Computed values

Ba6V12O35(O2) (P1) was studied in r2SCAN meta-GGA, where its modulus of elasticity in shear equals 23 GPa and its elastic modulus (E) equals 61 GPa.
NiScEr (I4_1/amd, No. 141) was studied in r2SCAN meta-GGA, where its bulk modulus equals 81 GPa.
Within r²SCAN+rVV10, the (110) surface of La3MgO (Pm-3m) is found to have a surface energy σ of 1.2 J/m².
Zr30BeIn4CBi18 (P-31m, No. 162) was studied in r2SCAN meta-GGA, where its net magnetic moment μ equals 0.0 μ_B/atom.
InGaTe2 (P63mc) was studied in HSE06 hybrid DFT, where its atomic volume equals 36 Å3/atom.
Within r2SCAN meta-GGA, the (001) surface of HfGeO4 (I41/a) (on: cation) is found to have an energy change upon H2O adsorption on a metal or metalloid ion of -1.02 eV, an energy change upon NH3 adsorption on a metal or metalloid ion of -1.08 eV and an adsorption energy difference (H2O minus NH3) at a metal or metalloid cation site of 0.06 eV.
Within r²SCAN+U, RbZn2VMoO8 (P21/c) is found to have an atomic volume of 18 Å3/atom.
Experimentally, RhSeCl (P63mc) has a band gap of 1.4 eV (powder, 295 K, transmission EELS onset). Within r²SCAN+rVV10, RhSeCl (R3m, No. 160) is found to have a computed direct band gap of 1.73 eV and a bandgap calculated with spin–orbit coupling (SOC) of 1.37 eV.
Mo2SiSe2S4 (Cmm2, No. 35) was studied in r²SCAN+rVV10, where its net magnetic moment μ equals 0.0 μ_B/atom.
Within the study of adsorption in BEEF-vdW (on RPBE's structures), the (001) surface of Co3IrGe6Te2 (P1) (slab: large) is found to have a Bayesian error estimate σ for the adsorption energy of hydrogen (BEEF-vdW) of 0.17 eV, a Bayesian error estimate σ for the adsorption energy of sulfur (BEEF-vdW) of 0.19 eV and a BEEF-vdW ensemble standard deviation of E_ads(H) − E_ads(S) of 0.30 eV.
Within RPBE, Rh2Hf5B12(0001) (R-3m, No. 166) is found to have a DFT-RPBE adsorption energy E_ads of O of 1.19 eV.
Measurements on Gd2Si2O7 (Pna21) find a density of 5.33 g/cm³ (directly measured density). gadolinium pyrosilicate (P2_1/c, No. 14) was studied in r2SCAN meta-GGA, where its density equals 6.14 g/cm3, its energy relative to competing phases equals 12 meV per atom and its cohesive energy (E_coh) equals 6.82 eV atom⁻¹.